Calculations on magnesium plumbide (Fm-3m) with r2SCAN+D3(BJ) yield a calculated electronic band gap of 0.29 eV.
With DFT (PBEsol), we obtain for Rb2Pd3S4 (Fmmm) (with the lattice vectors of Rb2Pt3S4) a calculated electronic band gap of 1.14 eV.
In experiments on Sr2CaMoO6 (P21/c) at ambient pressure, the band gap is 2.7 eV (powder, diffuse reflectance). Calculations on Sr2CaMoO6 (Fm-3m) (at 2 GPa) with HSE06@PBE yield a calculated electronic band gap of 3.96 eV.
Calculations on tetragonal lead titanate (P4mm) ((001) in-plane biaxial strain of +3%) with SCAN yield a calculated electronic band gap of 2.01 eV.
Calculations on AsNbO4 (Cmmm) with hybrid DFT (HSE06) yield a calculated electronic band gap of 0.83 eV.
With DFT (PBEsol), we obtain for MnFeAlAs (P21) (uniaxial ε_[100] = +2%, ε⊥ = 0) a calculated electronic band gap of 0.00 eV.
Calculations on ordered Hf0.25Ti0.75O2 (C2/m) ([001]–[010] shear strain: +3.6%) with GW (G0W0@PBE) yield a calculated electronic band gap of 3.33 eV.
Measurements on InS (β, orthorhombic, Pnnm) find a band gap of 2.07 eV (indirect). Calculations on indium monosulfide (P-6m2) with HSE06+D3(BJ) yield a calculated electronic band gap of 1.70 eV.
Calculations on SnSTe (P-6m2) (with the lattice vectors of WSTe) with rev-vdW-DF2 yield a calculated electronic band gap of 0.00 eV.
Calculations on ordered CdSe0.25Te0.75 (Pmm2) ((100)-plane biaxial strain: -4.5%, cell clamped out of plane) with r2SCAN+rVV10 yield a calculated electronic band gap of 1.09 eV.
Calculations on ordered Zn0.5Hg0.5I2 (P-4m2) (ε_[100] = -1.6%, uniaxial) with r2SCAN+rVV10 yield a calculated electronic band gap of 1.96 eV.
With DFT-LDA, we obtain for Rb2LiBiCl6 (P4/mmm) (on the lattice of Cs2LiBiCl6) a calculated electronic band gap of 1.37 eV.
Calculations on an ultrathin sheet of SnSSe with DFT (PBEsol) (remark: doubtful: the gap is so narrow that the bands may be crossed or inverted) yield a calculated electronic band gap of 0.06 eV.
In the lab, W0.5Mo0.5S2 (alloy, P63/mmc) shows a band gap of 1.4 eV (photoluminescence at ambient conditions). Calculations on ordered W0.5Mo0.5S2 (P-6m2) with DFT-LDA yield a calculated electronic band gap of 0.84 eV.
With DFT (r2SCAN), we obtain for AsGaS2Te (Imm2) (with the lattice vectors of SbGaS2Te) (remark: doubtful: the gap is so narrow that the bands may be crossed or inverted) a calculated electronic band gap of 0.10 eV.
Experimentally, unstrained TeO2 (α, P41212) has an optical gap of 3.75 eV. With PBE+D3, we obtain for γ-tellurium dioxide ((001) in-plane biaxial strain of -0.75%) a calculated electronic band gap of 2.86 eV.
With rev-vdW-DF2, we obtain for copper(II) chloride (Pnnm) ((010) in-plane biaxial strain of -3%) a calculated electronic band gap of 0.00 eV.
With PBE+D3(BJ), we obtain for NbSnS4 (P2/m) (uniaxial ε_[010] = -2.25%, ε⊥ = 0) a calculated electronic band gap of 0.00 eV.
Experimentally, NaCl (Fm-3m) at ambient pressure has a band gap of 8.9 eV. Calculations on sodium chloride (under an applied pressure of 2 GPa) with HSE06@PBE yield a calculated electronic band gap of 6.79 eV.
Calculations on AgCu4Al5 (C2/m) with PBEsol+D3 yield a calculated electronic band gap of 0.00 eV.
Experimentally, AgSbO3 (R-3) has a band gap of 2.5 eV (ilmenite, ceramic, 300 K, spectroscopic ellipsometry). With DFT (r2SCAN), we obtain for ilmenite-type silver antimonate a calculated electronic band gap of 0.36 eV.
Calculations on InAl2N3 (P-3m1) with PBE+D2 yield a calculated electronic band gap of 1.42 eV.
Measurements on unstrained Li3Sb (β, Fm-3m) find a band gap of 1.25 eV. With DFT (PBEsol), we obtain for cubic lithium antimonide ((111) in-plane biaxial strain of -1.2%) a calculated electronic band gap of 0.71 eV.
Calculations on YNb (P-6m2) with DFT (PBEsol) yield a calculated electronic band gap of 0.00 eV.
With optB88-vdW, we obtain for CSi9 (Cm) a calculated electronic band gap of 0.00 eV.
With r2SCANh, we obtain for GeZrO4 (Pc) (with the lattice vectors of HfZrO4) a calculated electronic band gap of 4.16 eV.
With optB88-vdW, we obtain for Ge2ZrHfO6 (Pmm2) a calculated electronic band gap of 1.53 eV.
In experiments on unstrained Ga0.25Al0.75As (alloy, F-43m), the band gap is 2.0 eV (300 K, indirect, Schottky barrier photoresponse). Calculations on ordered Ga0.25Al0.75As (P-3m1) ((11-20) in-plane biaxial strain of -3.6%) with DFT-LDA yield a calculated electronic band gap of 0.00 eV.
Calculations on KSr2AsI2 (P-6m2) with hybrid DFT (HSE06) yield a calculated electronic band gap of 1.49 eV.
Measurements on HfO2 (phase not stated) find a band gap of 5.8 eV (approximate). With DFT (r2SCAN), we obtain for tetragonal hafnium oxide a calculated electronic band gap of 5.29 eV.
Calculations on CoFeNi6 (Fm-3m) with DFT (PBE) yield a calculated electronic band gap of 0.00 eV.
When unstrained AuMn (phase not stated) is measured, the band gap is 0 eV (metallic, no gap). With DFT (PBE), we obtain for AuMn (Pm-3m) (on the lattice of VMn) a calculated electronic band gap of 0.00 eV.